Calculated properties

ZrCoNiSi2 (I-4m2), -1% uniaxial strain parallel to [001]
functional: PET-OMat-S (machine-learned potential)
remark: without LO-TO splitting
highest optical phonon frequency at Γ: 480 1/cm

Sr4PN3 (Cm)
functional: r2SCAN meta-GGA
mass density: 3.539 g/cc
avg. NN distance rNN: 2.321 Å
lattice parameter along the a axis: 13.52 Å
cell parameter along the b axis: 4.026 Å
unit-cell parameter c: 7.379 Å
conventional unit-cell parameter β: 98.44 deg

Li4HgP2 (R-3m)
functional: DFT (PBEsol)
remark: without LO-TO splitting
highest optical phonon frequency at Γ: 409 1/cm

SnNbS3Se (P3m1)
functional: r2SCAN+rVV10
wavenumber of the lowest-lying optical phonon at the Brillouin zone centre (negative if imaginary): 28.29 1/cm

Ta2GeSi3 (P4mm)
functional: DFT (PBEsol)
mean ρ0 × λ over crystal directions: 13.08 10⁻¹⁶ Ω m²
bulk resistivity × MFP, basal plane: 11.93 10⁻¹⁶ Ω m²
product of resistivity and electron mean free path along the c direction: 16.21 10⁻¹⁶ Ω m²
νH: 0.179
polycrystalline P-wave velocity: 6.297 km s⁻¹
vt (polycrystal): 3.936 km s⁻¹

PtPdNi2 (Cmmm)
functional: HSE06 hybrid DFT
calculated E_gap: 0.00 eV

Sr2Bi2O2Se3 (C2/m)
functional: HSE06 hybrid DFT
lattice parameter along the a axis: 13.59 Å
cell parameter along the b axis: 4.094 Å
unit-cell parameter c: 9.610 Å
mass density: 6.417 g/cc
avg. NN distance rNN: 2.442 Å
conventional unit-cell parameter β: 123.4 deg

CdSiSb2 (I-42d)
functional: DFT (PBEsol)
remark: without LO-TO splitting
highest optical phonon frequency at Γ: 332 1/cm

LaCo2Sb2 (Fmmm)
functional: r2SCAN+rVV10
D(E) averaged from about 0.4 eV below to about 0.4 eV above EF: 0.458 states/eV per atom
spin polarization ratio near the Fermi energy: -17.26 %
maximum site-projected spin moment: 1.079 μ_B

Ga2PAs (P21/m)
functional: r2SCAN meta-GGA
bulk modulus B0: 73 GPa

aluminum arsenide, +2% (111) biaxial strain, out-of-plane dimension fixed
functional: r2SCAN meta-GGA
remark: without LO-TO splitting
highest optical phonon frequency at Γ: 346 1/cm
measured: unstrained AlAs (zinc blende, F-43m): highest zone-centre phonon = 363 cm⁻¹ (Raman)

In2PSb (R3m), under an applied pressure of 6 GPa
functional: r2SCAN meta-GGA
lattice parameter along the a axis: 4.263 Å
unit-cell parameter c: 21.07 Å
mass density: 5.742 g/cc
avg. NN distance rNN: 2.558 Å
shortest Sb–X distance (X in the first shell): 2.691 Å
distance from antimony to the furthest atom in its first coordination sphere: 2.742 Å

Ca2MoCuN2 (Pmmm)
functional: PBEsol+SOC
D(E) averaged from about 0.2 eV below to about 0.2 eV above EF: 0.630 states/eV per atom
maximum site-projected spin moment: 1.275 μ_B
maximum magnitude of the site-projected orbital moment: 0.003 μ_B

MgCdZn2Te4 (P-42m)
functional: HSE06 hybrid DFT
calculated E_gap: 2.16 eV

NaLi2LaBi2 (P-3m1)
functional: DFT (PBEsol)
mean atomic volume: 25.2 Å3/atom

CdZn3Se3Te (R3m)
functional: DFT (PBEsol)
remark: doubtful
average high-frequency dielectric constant: 8.162
mean κ_lat (T = 300 K): 6.930 W/(m K)
300 K lattice thermal conductivity (LTC) transverse to the c axis: 7.026 W/(m K)
lattice contribution to the c-axis thermal conductivity at 300 K: 6.739 W/(m K)
lattice thermal conductivity (κxx + κyy + κzz)/3 at 300 K with one isotope per element: 7.105 W/(m K)
long-wavelength index of refraction (isotropic average): 2.857

Ta2TiGeSi5 (C2)
functional: OFR2
remark: doubtful: it includes the strain energy of another functional's geometry
formation enthalpy: -0.44 eV atom⁻¹

InSbTe2Se (P21/m)
functional: HSE06+D3(BJ)
formation enthalpy: -0.15 eV atom⁻¹

Ca4N2BrI (R-3m)
functional: r2SCAN meta-GGA
formation enthalpy: -1.56 eV atom⁻¹

HfTa3Rh4 (Cm)
functional: HSE06 hybrid DFT
calculated E_gap: 0.00 eV

Ru5Co (P4/mmm)
functional: PBEsol+DMFT
highest long-lived on-site d-electron moment in the paramagnetic (PM) phase: 0.464 μ_B
maximum instantaneous local moment of a d shell: 1.589 μ_B
quasiparticle mass renormalisation: 1.382

Ag5Cu3 (P4/mmm), +0.75% uniaxial strain along [110]
functional: DFT (PBEsol)
mean atomic volume: 14.7 Å3/atom

scandium oxysulfide (P-3m1)
functional: N12
formation enthalpy: -2.95 eV atom⁻¹
measured: Sc2O2S (hexagonal, P63/mmc): formation enthalpy = -1828 kJ/mol (298 K)

Mg4ZnO5 (Immm), under an applied pressure of 6 GPa
functional: MS2
calculated minimum direct band gap: 4.112 eV

Ca2GaSbO6 (I4/m)
functional: DFT (PBEsol)
highest Γ-point phonon frequency of the simulation cell: 766.2 1/cm

Ca4Sn2Te7Se (Pm)
functional: r2SCAN meta-GGA
formation enthalpy: -1.11 eV atom⁻¹

Y4N2Br5Cl (Cm)
functional: PET-OMAD-S (machine-learned potential)
bulk modulus B0: 18 GPa

NbW4Mo (C2/m), under an applied pressure of 6 GPa
functional: AM05
D(E) averaged from about 0.2 eV below to about 0.2 eV above EF: 0.401 states/eV per atom

BaAl2Ge2 (Fmmm)
functional: BEEF-vdW
remark: doubtful: it relaxed to a cell whose proportions differ from the given one's by over 8%
calculated E_gap: 0.00 eV

monoclinic Cu2SiS3, +1.2% uniaxial strain parallel to [001]
functional: DFT (PBEsol)
strain energy: 0.803 meV/atom
stress along the uniaxial loading direction (positive for tension): 1.263 GPa

Zr2AlN (R-3m), on the lattice of Zr2InN
functional: PBEsol+SOC
calculated E_gap: 0.00 eV

CaYZn2Ge2 (P-3m1)
functional: r2SCAN meta-GGA
D(E) averaged from about 0.2 eV below to about 0.2 eV above EF: 0.329 states/eV per atom
modulus of rigidity (Hill average): 49.51 GPa
VRH-averaged elastic modulus E: 119.9 GPa
elastic stiffness c11: 175.6 GPa
elastic stiffness c12: 40.54 GPa
elastic stiffness c13: 33.11 GPa